At the DFT-PBEsol level, HgIn$_{4}$Sb$_{4}$S [R3m] shows an a of 4.557 Å, a lattice parameter c of 54.92 Å, a density ρ of 5.947 g/cc, a mean nearest-neighbor separation of 2.726 Å, a shortest center-to-vertex distance in the In coordination polyhedron of 2.488 Å and a first-shell In bond distance (max.) of 2.823 Å. According to r²SCAN+D3(BJ), SbS$_{2}$ [C2/m] has an a of 15.29 Å, a lattice parameter b of 3.906 Å, a lattice parameter c of 11.59 Å, a density ρ of 4.308 g/cc, a mean nearest-neighbor separation of 2.333 Å and a ∠(a, c) of the conventional cell of 124.1 deg. According to DFT-PBEsol, Si$_{3}$C [Pmn2$_{1}$] (-0.5% biaxial strain in the (100) plane) has an a of 3.368 Å, a lattice parameter b of 5.740 Å, a lattice parameter c of 6.014 Å, a density ρ of 2.750 g/cc, a mean nearest-neighbor separation of 1.917 Å and a shortest center-to-vertex distance in the Si coordination polyhedron of 1.896 Å. At the DFT-PBEsol level, AlB$_{2}$ [P6/mmm] shows an a of 3.000 Å, a lattice parameter c of 3.266 Å, a density ρ of 3.170 g/cc and a mean nearest-neighbor separation of 1.948 Å. As measured, it has a = 3.006, c = 3.247 Å (AlB2 type) and a density of 3.19 g/cm³ (298 K). According to DFT-r2SCAN, In2Al2N3Sb [Pm] (-1.5% biaxial strain in the (100) plane) has an a of 5.959 Å, a lattice parameter b of 3.456 Å, a lattice parameter c of 6.346 Å, a density ρ of 5.684 g/cc, a mean nearest-neighbor separation of 2.036 Å and a shortest center-to-vertex distance in the N coordination polyhedron of 1.844 Å. At the DFT-r2SCAN level, CsK$_{2}$BiF$_{6}$ [R3] shows an a of 6.741 Å, a lattice parameter c of 16.55 Å, a density ρ of 4.085 g/cc, a mean nearest-neighbor separation of 2.396 Å, a shortest center-to-vertex distance in the K coordination polyhedron of 2.595 Å and a first-shell K bond distance (max.) of 2.713 Å. At the DFT-r2SCAN level, MgHgTe$_{2}$ [I$\bar{4}$2d] shows an a of 6.502 Å, a lattice parameter c of 13.10 Å, a density ρ of 5.760 g/cc and a mean nearest-neighbor separation of 2.809 Å. At the DFT-r2SCAN level, Ta$_{2}$Pd [P4/nmm] shows an a of 3.287 Å, a lattice parameter c of 9.391 Å, a density ρ of 15.33 g/cc, a mean nearest-neighbor separation of 2.750 Å, a shortest center-to-vertex distance in the Ta coordination polyhedron of 2.713 Å and a first-shell Ta bond distance (max.) of 3.296 Å. At the DFT-r2SCAN level, CaNi4AsP2 [P4/mmm] shows an a of 3.895 Å, a lattice parameter c of 7.268 Å, a density ρ of 6.199 g/cc and a mean nearest-neighbor separation of 2.353 Å. According to DFT-HSE06, ZrSi2C3 [Imm2] has an a of 3.206 Å, a lattice parameter b of 9.908 Å, a lattice parameter c of 4.556 Å, a density ρ of 4.210 g/cc, a mean nearest-neighbor separation of 1.926 Å and a shortest center-to-vertex distance in the Zr coordination polyhedron of 2.145 Å. According to DFT-r2SCAN, Ga$_{3}$B$_{2}$P$_{3}$Sb$_{2}$ [R3m] (+1% biaxial strain in the (0001) plane) has an a of 3.831 Å, a lattice parameter c of 46.99 Å, a density ρ of 4.732 g/cc, a mean nearest-neighbor separation of 2.263 Å, a shortest center-to-vertex distance in the B coordination polyhedron of 1.970 Å and a first-shell B bond distance (max.) of 2.283 Å. At the DFT-r2SCAN level, BeZn$_{3}$O$_{4}$ [I$\bar{4}$2m] shows an a of 4.375 Å, a lattice parameter c of 8.617 Å, a density ρ of 5.421 g/cc and a mean nearest-neighbor separation of 1.779 Å. According to DFT-r2SCAN, Ta$_{5}$Co [P2/m] has an a of 4.512 Å, a lattice parameter b of 4.494 Å, a lattice parameter c of 5.468 Å, a density ρ of 15.84 g/cc, a mean nearest-neighbor separation of 2.754 Å and a mean bond length at the Co site for 8-fold coordination of 2.758 Å. At the r²SCAN+rVV10 level, 2H-PbI$_{2}$ shows an a of 4.568 Å, a lattice parameter c of 7.066 Å, a density ρ of 5.996 g/cc and a mean nearest-neighbor separation of 3.240 Å. Experiment gives it a = 4.558, c = 6.986 Å (2H) and a density of 6.2 g/cm³ (300 K). At the DFT-r2SCAN level, SrAcGaO$_{4}$ [I4mm] shows an a of 3.866 Å, a lattice parameter c of 13.03 Å, a density ρ of 7.649 g/cc and a mean nearest-neighbor separation of 2.168 Å. According to r²SCAN+D3(BJ), TiS2 [P63mc] has an a of 3.404 Å, a lattice parameter c of 11.61 Å, a density ρ of 3.192 g/cc, a mean nearest-neighbor separation of 2.415 Å, a shortest center-to-vertex distance in the S coordination polyhedron of 2.414 Å and a first-shell S bond distance (max.) of 2.418 Å. When TiS2 (P-3m1) is measured, the density is 3.22 g/cm³ (293 K). At the r²SCAN+D3(BJ) level, B2S2O9 [C2] shows an a of 7.772 Å, a lattice parameter b of 4.162 Å, a density ρ of 2.772 g/cc, a mean nearest-neighbor separation of 1.443 Å and a ∠(a, c) of the conventional cell of 94.95 deg. In experiments on it, a = 7.76, b = 4.166, c = 8.613 Å (quoted from Logemann and Wickleder, on the paper's own axes). According to DFT-r2SCAN, Sc$_{2}$ZnAl$_{3}$ [Pmm2] has an a of 3.195 Å, a lattice parameter b of 4.418 Å, a lattice parameter c of 7.626 Å, a density ρ of 3.644 g/cc and a mean nearest-neighbor separation of 2.681 Å. At the DFT-r2SCAN level, rhombohedral BaTiO$_{3}$ (at 5 GPa) shows an a of 5.612 Å, a lattice parameter c of 6.882 Å, a density ρ of 6.188 g/cc, a mean nearest-neighbor separation of 2.085 Å, a shortest center-to-vertex distance in the Ti coordination polyhedron of 1.913 Å and a (V − V$_{0}$)/V$_{0}$ of -3.687 %. Measurements on BaTiO3 (R3m) at ambient pressure find a = 5.655, c = 6.955 Å (diffraction). Measurements on BaTiO3 (phase not stated) at ambient pressure find a density of 6.02 g/cm³ (with 0.45 wt% Fe2O3). According to DFT-r2SCAN, WGe$_{2}$ [I4/mmm] (-0.5% uniaxial strain along [110]) has an a of 3.315 Å, a lattice parameter c of 8.190 Å, a density ρ of 12.14 g/cc, a mean nearest-neighbor separation of 2.669 Å, a shortest center-to-vertex distance in the W coordination polyhedron of 2.690 Å and a first-shell W bond distance (max.) of 2.765 Å. Experimentally, WGe2 (β, C11b MoSi2-type, I4/mmm) has a = 3.32, c = 8.192 Å (high-pressure synthesised phase). Experimentally, unstrained WGe2 (MoSi2 type, I4/mmm) has a density of 12.1 g/cm³ (X-ray density, Ge-rich limit of homogeneity range, X-ray powder diffraction). According to DFT-r2SCAN, CaPtAl [P4/nmm] has an a of 4.228 Å, a lattice parameter c of 7.040 Å, a density ρ of 6.917 g/cc and a mean nearest-neighbor separation of 2.744 Å. According to DFT-r2SCAN, Ga2SeSTe [Cc] has an a of 10.26 Å, a lattice parameter b of 10.21 Å, a lattice parameter c of 7.218 Å, a density ρ of 4.553 g/cc, a mean nearest-neighbor separation of 2.388 Å and a ∠(a, c) of the conventional cell of 133.2 deg. According to DFT-r2SCAN, V$_{4}$InC$_{2}$As [P$\bar{6}$m2] has an a of 3.057 Å, a lattice parameter c of 12.38 Å, a density ρ of 6.922 g/cc and a mean nearest-neighbor separation of 2.210 Å. According to DFT-r2SCAN, CrCuAl [P4/nmm] has an a of 2.944 Å, a lattice parameter c of 8.509 Å, a density ρ of 6.420 g/cc, a mean nearest-neighbor separation of 2.463 Å and a mean bond length at the Cr site for 14-fold coordination of 2.671 Å. According to DFT-HSE06, CaMnCr$_{4}$Se$_{8}$ [F$\bar{4}$3m] has an a of 10.89 Å, a density ρ of 4.805 g/cc, a mean nearest-neighbor separation of 2.565 Å, a shortest center-to-vertex distance in the Ca coordination polyhedron of 2.706 Å and a first-shell Ca bond distance (max.) of 2.706 Å. According to DFT-r2SCAN, Ba$_{2}$SrCu$_{3}$O$_{6}$ [C2/m] has an a of 9.313 Å, a lattice parameter b of 5.585 Å, a lattice parameter c of 6.682 Å, a density ρ of 6.212 g/cc, a mean nearest-neighbor separation of 2.145 Å and a ∠(a, c) of the conventional cell of 93.38 deg. At the DFT-r2SCAN level, Fe$_{3}$Co$_{4}$Ge [P4/mmm] (at 4 GPa) shows an a of 4.001 Å, a lattice parameter c of 5.667 Å, a density ρ of 8.709 g/cc, a mean nearest-neighbor separation of 2.445 Å, a shortest center-to-vertex distance in the Fe coordination polyhedron of 2.438 Å and a first-shell Fe bond distance (max.) of 2.465 Å. At the DFT-HSE06 level, stannite Cu2ZnSiTe4 [I-42m] (at 3 GPa) shows an a of 5.900 Å, a lattice parameter c of 11.77 Å, a density ρ of 5.926 g/cc, a mean nearest-neighbor separation of 2.533 Å, a shortest center-to-vertex distance in the Si coordination polyhedron of 2.513 Å and a first-shell Si bond distance (max.) of 2.513 Å. As measured, Cu2ZnSiTe4 (stannite, I-42m) at ambient pressure has a density of 5.77 g/cm³ (300 K, X-ray). As measured, Cu2ZnSiTe4 (tetragonal, I-42m) at ambient pressure has a = 5.98, c = 11.78 Å. At the DFT-r2SCAN level, LiAgPb$_{2}$I$_{6}$ [R3] (at 6 GPa) shows an a of 7.481 Å, a lattice parameter c of 19.66 Å, a density ρ of 6.746 g/cc, a mean nearest-neighbor separation of 2.867 Å, a shortest center-to-vertex distance in the I coordination polyhedron of 2.781 Å and a first-shell I bond distance (max.) of 3.174 Å. According to DFT-HSE06, K2PbHfTe4 [P2/m] has an a of 7.918 Å, a lattice parameter b of 4.394 Å, a lattice parameter c of 8.480 Å, a density ρ of 5.718 g/cc, a mean nearest-neighbor separation of 3.109 Å and a ∠(a, c) of the conventional cell of 106.5 deg. According to DFT-r2SCAN, In$_{3}$PAsSb [Imm2] has an a of 4.381 Å, a lattice parameter b of 4.381 Å, a lattice parameter c of 18.53 Å, a density ρ of 5.342 g/cc and a mean nearest-neighbor separation of 2.651 Å. According to DFT-r2SCAN, TaW$_{4}$Mo [P$\bar{3}$m1] has an a of 4.512 Å, a lattice parameter c of 5.492 Å, a density ρ of 17.36 g/cc and a mean nearest-neighbor separation of 2.740 Å.